Simulation summary

At the SCAN level, tetragonal ordered Hf₀.₇₅Ti₀.₂₅C [P4/mmm] shows a volume of 12 Å³ per atom. According to PET-MAD-S 1.6 (machine-learned potential), chalcopyrite AgInTe₂ (+0.75% uniaxial strain along [110]) has a volume of 34 Å³ per atom. When unstrained AgInTe2 (I-42d) is measured, the volume is 33.02 Å³/atom (diffraction). According to HSE06 hybrid DFT, cubic Cu₃TaS₄ [P4̄3m] has a volume of 19 Å³ per atom. At the SevenNet-l3i5 (machine-learned potential) level, monoclinic Lu₂Sc₂N₂O₃ [Cm] shows a volume of 14 Å³ per atom.